DFT results

[HSE06+D3] scandium(III) chloride (ScCl₃) (#194): V/N = 28.4 A^3/atom; vs experiment: ScCl3 (R-3): volume = 26.11 Å³/atom (293 K, diffraction)
[r²SCAN] Cs2LiTbF6 (Fm-3m): heat of formation = -3.59 eV/atom
[isotropic Eliashberg theory in PBEsol] AuBa₂Tl (#225): superconducting transition temperature from isotropic Eliashberg theory = 0.8 K
[DD-r²SCANH with spin-orbit coupling] Ca6N3H2I (P-3m1): calculated band gap Eg = 3.15 eV
[r²SCAN] K2Sn2BiAs (Pmn21): V/N = 35.1 A^3/atom
[at 0 K, the Pockels tensor] bismuth titanate (Bi₄Ti₃O₁₂) (#139): largest linear electro-optic coefficient at constant strain = 0.00 pm/V, max. n³r^S/ε (ε parallel to the field) = 0.00 pm/V, clamped (n³r)_max = 0.0 pm/V
[r²SCAN] H₆HfNi₂Sc (#38): crystal density = 7.48 g/cc, energy above the lowest-energy combination of other phases = -4 meV per atom, cohesive energy = 3.85 eV/atom, Fermi-level density of states = 0.31 per eV per atom
[r²SCAN+rVV10] Ba₂N₃Nb (#36): magnetization M = 0.00 μB/atom
[r²SCAN with independent particles and HSE06's gap] K2SnP2 (Ibam), gap: HSE06, wavelength: 589, thickness: 500: ion-clamped dielectric constant within the independent-particle approximation (IPA) = 5.85
[r²SCAN+rVV10] TlCrSn2S6 (P-31m): maximum magnetic moment on an individual atom = 2.72 μ_B, saturation magnetic polarisation Js = 0.00 T, magnetic energy difference ΔE = E_other − EFM (lowest-energy other order) = -30 meV per magnetic atom
[HSE06] O₉Y₂Zr₃ (#1): static dielectric constant ε0 = 28.5
[r²SCAN+rVV10] In₂LiSbSe₂ (#119): crystal density = 5.00 g/cc, energy above the lowest-energy combination of other phases = 44 meV per atom, cohesive energy = 3.23 eV/atom
[r²SCAN] Mo₂NaO₈Sc (#164): high-frequency dielectric constant ε∞ = 3.33, lowest zone-centre optical mode frequency = 51 cm⁻¹, ω_max(Γ) with LO–TO splitting = 996 cm⁻¹, mean polar phonon frequency = 176 cm⁻¹
[r²SCAN] P₈PdW (#163): crystal density = 5.80 g/cc, energy above the lowest-energy combination of other phases = 33 meV per atom, cohesive energy = 4.18 eV/atom, Fermi-level density of states = 0.10 per eV per atom
[r²SCAN] In₄Sr (#139): crystal density = 6.22 g/cc, cohesive energy = 2.69 eV/atom, Fermi-level density of states = 0.178 per eV per atom
[r²SCAN] CaSe₂Sn (#166): r2SCAN high-frequency relative permittivity = 8.71
[r²SCAN+rVV10] Br₂KMnO (#127): V/N = 21.4 A^3/atom
[PBEsol] La2ScBi3Te2 (I4/mmm): ρph(300 K) along the most conductive axis = 11.39 micro-ohm cm, ratio of the resistivity along the least conductive direction to that along the most conductive = 7.11, Ziman resistivity ρe-ph at T = 77 K = 3.24 micro-ohm cm, phonon-limited temperature coefficient of resistivity α (300 K) = 0.35 % per K, electron momentum relaxation time at 300 K (Drude model) = 15.5 fs, unscreened plasma energy ħω_p calculated with the PBEsol functional = 4.45 eV
[r²SCAN] HPdPt₂Rh (#160): crystal density = 16.12 g/cc, energy above the lowest-energy combination of other phases = 65 meV per atom, cohesive energy = 4.64 eV/atom, Fermi-level density of states = 1.12 per eV per atom
[r²SCAN] Ag₄CdSr (#187): magnetization M = 0.00 μB/atom
[r²SCAN] AuSiAs (Cmc21): heat of formation = -0.05 eV/atom
[r²SCAN] rock-salt gallium(II) telluride: magnetization M = 0.00 μB/atom
[r²SCAN+rVV10] CrPS (#31): crystal density = 3.86 g/cc, energy above the lowest-energy combination of other phases = 85 meV per atom, cohesive energy = 4.13 eV/atom
[derived from a calculation of effective masses (r²SCAN on HSE06's structure, without spin-orbit coupling)] BiCuSe₂ (#166): Nv*K* (electrons) = 4.6
[PBEsol, from the optical spectrum] SSeY (#129), wavelength: 633, thickness: 10: plasma frequency of the conduction electrons = 5.99 eV
[r²SCAN] AsB₂Mg₂PdRh₄ (#127): heat of formation = -0.56 eV/atom
[DD-RSH-CAM with spin-orbit coupling] NaInSe2 (I-42d): calculated lowest direct band-to-band transition energy minus band gap in DD-RSH-CAM = 0.00 eV
[an independent-particle absorption spectrum (r²SCAN, shifted to HSE06's gap)] CsGaO₂ (#122), gap: HSE06, wavelength: 589, thickness: 500: calculated absorption onset offset E_onset − Eg = 0.17 eV, variation of the optical absorption onset with polarisation = 0.09 eV, α(589 nm) = 0.00 per μm, theoretical maximum solar cell efficiency for a film 500 nm thick = 0.0 %, refractive index at a wavelength of 589 nm = 1.81, birefringence value (Δn) at λ = 589 nm = 0.015
[r²SCAN+rVV10] ZrAs (Fm-3m): magnetization M = 0.00 μB/atom
[HSE06] zinc silicon arsenide (ZnSiAs₂) (#33): heat of formation = -0.27 eV/atom; vs experiment: ZnSiAs2 (I-42d): formation enthalpy = -92.9 kJ/mol, or -0.241 eV/atom
[vdW-DF-cx] α-tin monoselenide (#62): heat of formation = -0.45 eV/atom; vs experiment: formation enthalpy = -86.4 kJ/mol
[r²SCAN] AgCa₃Li₂Pb₃ (#187): calculated band gap Eg = 0.00 eV